DFT results

* Ca3BN3 (space group P4/mmm), uniaxial strain ∥ [100]: +1.5%: LDA electron band mass 0.36 mₑ
* Ni (space group Fm-3m): AM05 average volume per atom 10.3 Å3/atom [lab value: volume = 10.94 Å³/atom (293 K, diffraction)]
* Sn2TeSe (space group Pmc21): vdW-DF-cx (remark: doubtful: it includes the strain energy of another functional's geometry) formation energy from the elements -0.37 eV/atom
* Os2NiO6 (space group R-3m): r²SCAN maximum atom-resolved spin moment 1.530 μB
* BN (space group Fmm2), -1.2% uniaxial strain along [100]: LDA (VWN) computed minimum direct band gap 4.394 eV [lab value: BN (hexagonal layered, P63/mmc): smallest direct gap = 6.36 eV (film, 300 K, photocurrent excitation spectroscopy)]
* Lu2Si2O7 (space group C2/m), +2.4% uniaxial strain along [100], other dimensions held: PET-OMat-S (machine-learned potential) E_strain 6.488 meV/atom, tension-positive uniaxial stress 6.674 GPa
* Si3C2Ge (space group P3m1): LDA (remark: doubtful: it includes the strain energy of another functional's geometry) formation energy from the elements 0.15 eV/atom
* Li3Ag3Sn2 (space group Pmm2), (001)-plane biaxial strain: -3%: GGA-PBE average volume per atom 17.8 Å3/atom
* Ba2TiSnO6 (space group P4mm), (001)-plane biaxial strain: +1%: GGA-PBE (remark: doubtful) hole conductivity effective mass (directional harmonic mean) 1.126 mₑ
* ZrTiSn2S8 (space group P2/m), (001)-plane biaxial strain: -0.8%: PBE+D3(BJ) maximum distance from S to its first-shell neighbors 2.621 Å, strain along the (001) plane normal 0.684 %
* TaMoN2 (space group P-3m1): MACE-MPA-0 (machine-learned potential) average volume per atom 10.5 Å3/atom
* ZnSnPAs (space group I212121), +1.5% uniaxial deformation along [001], cell otherwise fixed: GGA-PBEsol ⟨d_NN⟩ 2.441 Å, minimum first-shell distance around As 2.463 Å, maximum distance from As to its first-shell neighbors 2.614 Å